Calculated properties

orthorhombic ordered CsBa$_{0.25}$Sr$_{0.75}$As$_{0.5}$Sb$_{0.5}$ (Fmm2, orthorhombic) was studied in DFT-HSE06 (remark: doubtful: it includes the strain energy of another functional's geometry), where its energy of mixing from Cs2Sr2AsSb and Cs2Ba2AsSb in the P4mm structure equals 3.200 meV/atom. In experiments on FePt (P4/mmm), the volume is 13.70 Å³/atom (diffraction). Within DFT-HSE06, tetragonal intermetallic FePt (P4/nmm, tetragonal) (remark: doubtful: it relaxed to a cell whose proportions differ from the given one's by over 8%) is found to have a volume of 14.1 Å³/atom. Ir2ScTa (Cmmm, no. 65) was studied in DFT-PBEsol, where its bulk modulus equals 236 GPa. Within DFT-PBEsol, trigonal ordered Ba$_2$BO$_3$Br$_{0.5}$Cl$_{0.5}$ (P3m1, trigonal) is found to have a volume of 19.9 Å³/atom. Li4ZnN2 (R-3m) was studied in DFT-PBEsol, where its long-wavelength refractive index (mean over directions) equals 2.367 and its birefringence (extraordinary less ordinary index) equals 0.512. Within DFT-PBEsol, Hg2Cd2SeTe3 (Fmm2) is found to have a volume of 32.9 Å³/atom. monoclinic intermetallic Sr$_2$Ag$_3$In (Cm, monoclinic) was studied in HSE12s, where its theoretical band gap equals 0.00 eV. tetragonal SnCdGe$_2$As$_4$ (I$\bar{4}$, tetragonal) was studied in DFT-HSE06, where its volume equals 26.9 Å³/atom. Within WC, tetragonal intermetallic Sc$_3$CoIn$_2$ (P4/mmm, tetragonal) (biaxial ε$_∥$ = +2.4%, (110) plane) is found to have a magnetic moment of 0.05 μB/atom. Within vdW-DF-cx, K2Na2OSe (P4mm) (-1.6% biaxial strain in the (100) plane) is found to have a volume of 22.2 Å³/atom. Within PET-MAD-S 1.6 (machine-learned potential), tetragonal intermetallic CaAl$_3$Au$_4$ (P4/mmm, tetragonal) is found to have a lowest optical phonon at the zone centre (negative if imaginary) of -40.28 cm⁻¹. tetragonal CuPS$_3$ (P4$_2$/mnm, tetragonal) (under an applied pressure of 8 GPa) was studied in PBEsol+U, where its volume equals 16.7 Å³/atom. Ga3Al2P3Sb2 (Imm2) was studied in DFT-PBEsol, where its volume equals 23.3 Å³/atom. Within DFT-r2SCAN, tetragonal intermetallic Sc$_2$AuIn (P4/mmm, tetragonal) (under an applied pressure of 2 GPa) (remark: doubtful; without LO-TO splitting) is found to have a highest zone-center phonon of 236 cm-1. trigonal rhodium silver antimonide (Rh$_3$Ag$_2$Sb) (P$\bar{3}$m1, trigonal) (biaxial ε$_∥$ = -1.2%, (0001) plane) was studied in DFT-HSE06, where its volume equals 15.4 Å³/atom. Within HLE17, cubic lanthanum tin phosphide (La$_3$SnP$_4$) (Pm$\bar{3}$m, cubic) (remark: doubtful) is found to have a density of states within about 0.4 eV of the Fermi level of 0.285 states/eV per atom.